DFT results

At the HSE level, Co₂FeAl in Fm3̄m shows a density of electronic states g(E) within roughly 0.4 eV on either side of the Fermi level of 0.484 states/eV per atom, a spin polarization near the Fermi level of -42.47 % and a maximum atom-resolved spin moment of 3.170 μB. Experiment gives CoFe0.5Al0.5 (Pm-3m) an ordered moment of 2.68 μB (film, 10 nm, for Fe, 300 K, XMCD sum rules).

At the HSE level, the point defect Ir_Hf (10-fold site) in Hf₃Te₂ in I4/mmm (1 in 15) shows a density of electronic states g(E) within roughly 0.4 eV on either side of the Fermi level of 0.371 states/eV per atom.

At the HSE level, Hf6InAl in P4/mmm shows a density of electronic states g(E) within roughly 0.4 eV on either side of the Fermi level of 0.663 states/eV per atom.

According to DFT-LDA, a neutral Zr interstitial in Zr in Fm-3m (27-atom cell) has a density of electronic states g(E) within roughly 0.4 eV on either side of the Fermi level of 1.404 states/eV per atom.

According to GGA-PBEsol, the neutral point defect V_Si (site 1 of 2) in MgRh₂Zn₃Si₂ in P3m1 (32-atom cell) has a density of electronic states g(E) within roughly 0.4 eV on either side of the Fermi level of 0.306 states/eV per atom.

According to DFT-LDA, WAlC₂ in P3m1 has a density of electronic states g(E) within roughly 0.4 eV on either side of the Fermi level of 0.391 states/eV per atom.

According to GGA-PBEsol, the point defect Pb_Al in B8 AlAs (1 in 18) has a density of electronic states g(E) within roughly 0.4 eV on either side of the Fermi level of 0.255 states/eV per atom.

According to TPSS, YAlSn₂ in P4/mmm has a density of electronic states g(E) within roughly 0.4 eV on either side of the Fermi level of 0.466 states/eV per atom.

At the MS-PBEl level, the neutral point defect Hf_Ti in ordered Hf₀.₅Ti₀.₅Cr₂ in F4̄3m (24-atom cell) shows a density of electronic states g(E) within roughly 0.4 eV on either side of the Fermi level of 0.688 states/eV per atom.

According to SOGGA11, the neutral point defect V_O in YCu₇O₁₂ in Im3̄ (40-atom cell) has a density of electronic states g(E) within roughly 0.4 eV on either side of the Fermi level of 0.463 states/eV per atom.

At the r²SCAN level, Ag substituting for In in CsCl-type RhIn in Pm-3m (1 in 16) shows a density of electronic states g(E) within roughly 0.4 eV on either side of the Fermi level of 0.394 states/eV per atom.

According to HSE, the neutral point defect Al_Ti (site 1 of 2) in Al₄Ti₃C₆ in R3̄m (52-atom cell) has a density of electronic states g(E) within roughly 0.4 eV on either side of the Fermi level of 0.121 states/eV per atom.

According to HSE, the neutral point defect Mn_Mg in MgMnPd₆ in I4mm (32-atom cell) (remark: doubtful: the cells may be in different spin or electronic states, so their differences needn't come from the stated change) has a density of electronic states g(E) within roughly 0.4 eV on either side of the Fermi level of 0.431 states/eV per atom, a spin polarization near the Fermi level of -37.19 % and a net magnetic moment of the simulation cell (spin only) of 27.1 μB.

At the GGA-PBEsol level, SrTi₄O₈ in R3̄m shows a density of electronic states g(E) within roughly 0.4 eV on either side of the Fermi level of 0.551 states/eV per atom.

At the GGA-PBEsol level, the neutral point defect V_Fe (site 2 of 4) in MgTa₃Fe₈ in P3m1 (36-atom cell) (remark: doubtful) shows a density of electronic states g(E) within roughly 0.4 eV on either side of the Fermi level of 1.114 states/eV per atom, a spin polarization near the Fermi level of -3.83 % and a maximum atom-resolved spin moment of 1.297 μB.

At the r2SCAN+D3(BJ)+SOC level, Ir4Zn3Si in I4/mmm shows a density of electronic states g(E) within roughly 0.4 eV on either side of the Fermi level of 0.300 states/eV per atom.

At the DFT-LDA level, the point defect Pt_Ir in Mg₃Ir₃ZnGa₂ in P6̄2m (1 in 9) shows a density of electronic states g(E) within roughly 0.4 eV on either side of the Fermi level of 0.299 states/eV per atom.

At the HSE12 level, a neutral La vacancy (site 3 of 3) in La5Ir2O12 in C2/m (38-atom cell) shows a density of electronic states g(E) within roughly 0.4 eV on either side of the Fermi level of 0.132 states/eV per atom.

According to r2SCAN+D3(BJ), dhcp Al in P63/mmc has a density of electronic states g(E) within roughly 0.4 eV on either side of the Fermi level of 0.363 states/eV per atom.

According to vdW-DF3-opt1, W₃As₅Br in Cm (far pair) has a density of electronic states g(E) within roughly 0.4 eV on either side of the Fermi level of 0.515 states/eV per atom.

At the r2SCAN+rVV10 level, the point defect W_Mo (8-fold site) in V₄Mo₃Co in P4/mmm (1 in 12) shows a density of electronic states g(E) within roughly 0.4 eV on either side of the Fermi level of 0.795 states/eV per atom, a spin polarization near the Fermi level of 20.78 %, a net magnetic moment of the simulation cell (spin only) of 5.697 μB and a maximum atom-resolved spin moment of 1.518 μB.

According to HISS, the point defect As_Si (site 3 of 3) in Ca₂RhPt₃Si₄ in C222 (1 in 12) has a density of electronic states g(E) within roughly 0.4 eV on either side of the Fermi level of 0.274 states/eV per atom.

At the r²SCAN level, the point defect Cd_Y in Y₂BiO₂ in I4/mmm (25% Cd) shows a density of electronic states g(E) within roughly 0.4 eV on either side of the Fermi level of 0.214 states/eV per atom.

At the DFT-LDA level, Mg₃Y₃Ir₂Au in P6̄2m shows a density of electronic states g(E) within roughly 0.4 eV on either side of the Fermi level of 0.627 states/eV per atom.

At the HISS level, Ag₄Zn₂Al in Cmmm (remark: doubtful) shows a density of electronic states g(E) within roughly 0.4 eV on either side of the Fermi level of 0.219 states/eV per atom.

According to HSE, the neutral point defect V_Ni (site 4 of 4) in TiMoNi₄Si₉ in Cm (45-atom cell) has a density of electronic states g(E) within roughly 0.4 eV on either side of the Fermi level of 0.312 states/eV per atom.

At the DFT-LDA level, Bi substituting for Ta in TaS2 in R-3m (1 in 8) shows a density of electronic states g(E) within roughly 0.4 eV on either side of the Fermi level of 0.442 states/eV per atom.

According to GGA-PBEsol, the point defect Pt_Ag (site 2 of 2) in LaAg₄In₈ in C2/m (12.5% Pt) has a density of electronic states g(E) within roughly 0.4 eV on either side of the Fermi level of 0.362 states/eV per atom.

At the r2SCAN-L level, the point defect As_Si (4-fold site) in Ca₂Ir₄ZnSi₃ in P4̄m2 (1 in 9) shows a density of electronic states g(E) within roughly 0.4 eV on either side of the Fermi level of 0.365 states/eV per atom.

According to GAM, the point defect Ta_Ti in TiV₅W₂ in I4/mmm (1 in 4) has a density of electronic states g(E) within roughly 0.4 eV on either side of the Fermi level of 1.390 states/eV per atom.

According to GGA-PBEsol, the point defect Se_Cl in Ag₂ClF₂ in Fddd (1 in 6) has a density of electronic states g(E) within roughly 0.4 eV on either side of the Fermi level of 0.495 states/eV per atom.

According to SCAN, W₆IrAl in Pm3̄ has a density of electronic states g(E) within roughly 0.4 eV on either side of the Fermi level of 0.721 states/eV per atom.